MS-B86bl run on Fe2Te3 (R-3) finished: density of states within about 0.2 eV of the Fermi energy = 0.713 states/eV per atom, spin polarization near the Fermi level = -12.01 %, largest atomic spin magnetic moment = 2.539 μ_B
vdW-DF-C09 run on VRu3 (Pm-3m) finished: density of states within about 0.2 eV of the Fermi energy = 1.160 states/eV per atom, mean carrier speed at the Fermi energy = 4.478 10⁵ m/s, G_VRH = 149.3 GPa, E_VRH = 385.9 GPa, single-crystal elastic constant C11 = 440.6 GPa, single-crystal elastic constant C12 = 243.6 GPa
r²SCAN run on Ni5Ag3 (Fmmm), -1.2% uniaxial strain along [100] finished: density of states within about 0.2 eV of the Fermi energy = 0.862 states/eV per atom, spin polarization near the Fermi level = -66.92 %, largest atomic spin magnetic moment = 0.663 μ_B, elastic strain energy = 1.045 meV atom⁻¹, axial stress under uniaxial loading (tensile positive) = -1.906 GPa
r²SCAN run on TiSiGe (Fdd2), +3% strain applied along the [100] axis finished: density of states within about 0.2 eV of the Fermi energy = 0.326 states/eV per atom, axial stress under uniaxial loading (tensile positive) = 6.859 GPa
r²SCAN run on A15 vanadium-gallium finished: density of states within about 0.2 eV of the Fermi energy = 1.707 states/eV per atom
WC run on TaCr₄Al₃ (P4/mmm) finished: density of states within about 0.2 eV of the Fermi energy = 0.605 states/eV per atom, spin polarization near the Fermi level = -15.80 %, largest atomic spin magnetic moment = 2.514 μ_B
PBEsol run on Pt₈Al (I4/mmm), -1% strain applied along the [001] axis finished: density of states within about 0.2 eV of the Fermi energy = 0.911 states/eV per atom, elastic strain energy = 0.669 meV atom⁻¹, axial stress under uniaxial loading (tensile positive) = -1.458 GPa
r²SCAN+rVV10 run on YIrIn (C2/m) finished: density of states within about 0.2 eV of the Fermi energy = 0.464 states/eV per atom
PBEsol run on YAgCuZn (F4̄3m) finished: density of states within about 0.2 eV of the Fermi energy = 0.720 states/eV per atom, mean carrier speed at the Fermi energy = 4.807 10⁵ m/s
r²SCAN run on WCoNi₆ (P4/mmm) finished: density of states within about 0.2 eV of the Fermi energy = 0.573 states/eV per atom, spin polarization near the Fermi level = -44.62 %, largest atomic spin magnetic moment = 2.075 μ_B
rSCAN run on TaNb3AsP3 (Cm), at 10 GPa finished: density of states within about 0.2 eV of the Fermi energy = 0.121 states/eV per atom
GAM run on PdAlCl₆ (P1̄), in the unit cell of PdGaCl₆ (remark: doubtful: the average over energy may be far from the value at the Fermi level itself, and can even change the other way) finished: density of states within about 0.2 eV of the Fermi energy = 0.655 states/eV per atom
r²SCAN run on Mn3AlTe6 (Pm) finished: density of states within about 0.2 eV of the Fermi energy = 0.427 states/eV per atom, spin polarization near the Fermi level = 49.16 %, largest atomic spin magnetic moment = 3.837 μ_B
LDA run on CoAsS3 (C2/m) finished: density of states within about 0.2 eV of the Fermi energy = 0.063 states/eV per atom
PBEsol+SOC run on Cr₄FeAl₅ (P4/mmm) finished: density of states within about 0.2 eV of the Fermi energy = 0.734 states/eV per atom, largest atomic spin magnetic moment = 2.463 μ_B, magnitude of the largest atomic orbital magnetic moment = 0.028 μ_B
r²SCAN+rVV10 run on rocksalt indium phosphide finished: density of states within about 0.2 eV of the Fermi energy = 0.497 states/eV per atom, mean carrier speed at the Fermi energy = 7.162 10⁵ m/s
PBEsol+SOC run on La₂Lu₂Ge₂O (I4/mmm) finished: density of states within about 0.2 eV of the Fermi energy = 0.962 states/eV per atom
PBEsol run on A15 V3Pd (Pm-3n), +1.12% shear strain between [001] and [110] finished: density of states within about 0.2 eV of the Fermi energy = 1.606 states/eV per atom, elastic strain energy = 0.333 meV atom⁻¹, τ = 0.742 GPa
r²SCAN run on NiMo5Ir2 (P-4m2), on the lattice of TiMo5Ir2 finished: density of states within about 0.2 eV of the Fermi energy = 1.006 states/eV per atom
LDA run on Pu₂Co (P6̄2m) finished: density of states within about 0.2 eV of the Fermi energy = 3.495 states/eV per atom, spin polarization near the Fermi level = 69.06 %, largest atomic spin magnetic moment = 4.697 μ_B
rVV10 run on NbWMoS6 (P3m1), +3% uniaxial strain along [11-20] finished: density of states within about 0.2 eV of the Fermi energy = 0.322 states/eV per atom, elastic strain energy = 8.579 meV atom⁻¹, axial stress under uniaxial loading (tensile positive) = 4.703 GPa
r²SCAN run on rocksalt cadmium telluride finished: density of states within about 0.2 eV of the Fermi energy = 0.413 states/eV per atom, mean carrier speed at the Fermi energy = 5.086 10⁵ m/s
TM run on BaAg₂As₂ (I4/mmm), P = 1 GPa finished: density of states within about 0.2 eV of the Fermi energy = 0.394 states/eV per atom
WC run on Y₃Rh₂Pt (P4/mmm), in the unit cell of Sc₃Rh₂Pt (remark: doubtful) finished: density of states within about 0.2 eV of the Fermi energy = 0.417 states/eV per atom
vdW-DF-cx run on ZrV₂Ti₃Ge₂Si (Amm2) (remark: doubtful: the average over energy may be far from the value at the Fermi level itself, and can even change the other way) finished: density of states within about 0.2 eV of the Fermi energy = 0.501 states/eV per atom
r²SCAN run on Ba₂AgAl (R3m) finished: density of states within about 0.2 eV of the Fermi energy = 0.764 states/eV per atom, mean carrier speed at the Fermi energy = 2.739 10⁵ m/s, G_VRH = 5.42 GPa, E_VRH = 14.28 GPa, single-crystal elastic constant C11 = 33.57 GPa, single-crystal elastic constant C12 = 12.05 GPa
HSE06 run on NpRu₂Si₂ (I4/mmm) finished: density of states within about 0.2 eV of the Fermi energy = 0.339 states/eV per atom, spin polarization near the Fermi level = 8.11 %, largest atomic spin magnetic moment = 3.727 μ_B [experiment: ordered moment = 1.5 μB (for Np)]
optB86b-vdW run on MoMn2Al5 (I4/mmm) finished: density of states within about 0.2 eV of the Fermi energy = 0.597 states/eV per atom, spin polarization near the Fermi level = 0.42 %, largest atomic spin magnetic moment = 2.208 μ_B
PBEsol run on Ta₅Mn₄Ni (P4/mmm), biaxially strained by +3% in the (001) plane, cell otherwise fixed finished: density of states within about 0.2 eV of the Fermi energy = 0.648 states/eV per atom, elastic strain energy = 41.73 meV atom⁻¹, average in-plane stress (tensile positive) = 14.91 GPa
MS2 run on tantalum nitride (P6̄2m) (remark: doubtful: the average over energy may be far from the value at the Fermi level itself, and can even change the other way) finished: density of states within about 0.2 eV of the Fermi energy = 0.093 states/eV per atom
LDA run on HfVNi₄Si₄ (Cmmm) finished: density of states within about 0.2 eV of the Fermi energy = 0.684 states/eV per atom
PBEsol run on Ti₂Cr₂C₃ (R3̄m) finished: density of states within about 0.2 eV of the Fermi energy = 0.744 states/eV per atom